[DFT (PBEsol)] YAlO3 [R-3c]: atomic volume = 10.0 A^3/atom; vs expt.: YAlO3 (P63/mmc): volume 12.34 Å³/atom (diffraction)
[rSCAN] AlSn7Te8 [Fmm2], close dopant pair (remark: doubtful: it includes the strain energy of another functional's geometry): pair binding energy (negative = bound) = 0.355 eV
[DFT (PBE)] GeN4SiZn2 [P2_1]: atomic volume = 11.7 A^3/atom
[PET-OMAD-S (machine-learned potential)] BiPd [P6_3/mmc], V(Pd)^× center, 32-atom host supercell, Pd-rich regime: E_f = 0.83 eV
[DFT (PBEsol)] Ba2LaCu2TaO8 [P4/mmm]: a-axis length = 3.954 Å, c = 11.92 Å; vs expt.: a = 3.967, c = 12.052 Å (diffraction)
[DFT (PBE)] TaMo2SnSe6S2 [P-6m2]: average DOS within approximately ±0.4 eV of the Fermi level = 0.346 states/eV per atom
[rSCAN] NbSe2 (niobium diselenide) [P6_3/mmc], isolated sheet, 3 monolayers: average DOS within approximately ±0.2 eV of the Fermi level = 0.608 states/eV per atom
[rVV10] PbPt, slab cut parallel to the (10-10) plane, film thickness ~11 Å (remark: doubtful: the k-mesh, or the interpolation on it, may be too coarse): average DOS within approximately ±0.2 eV of the Fermi level = 0.514 states/eV per atom
[DFT (PBEsol)] N6NbTa5(10-10) [P-62m], d_slab = 13.5 Å: E_surf = 3.53 J/m2
[DFT (PBEsol)] GeP6Si5, isolated sheet (remark: doubtful: it includes the strain energy of another functional's geometry): heat of formation = -0.09 eV/atom
[DFT (PBEsol)] Zr2SiGe [Pmn21], (100) surface, 9.6 Å film: E_surf = 1.87 J/m2
[DFT-LDA] wurtzite magnesium telluride(10-10) [P6_3mc], d_slab = 16.0 Å: calculated band gap = 2.17 eV; vs expt.: bulk MgTe (β, wurtzite, P63mc): band gap 3.49 eV (direct)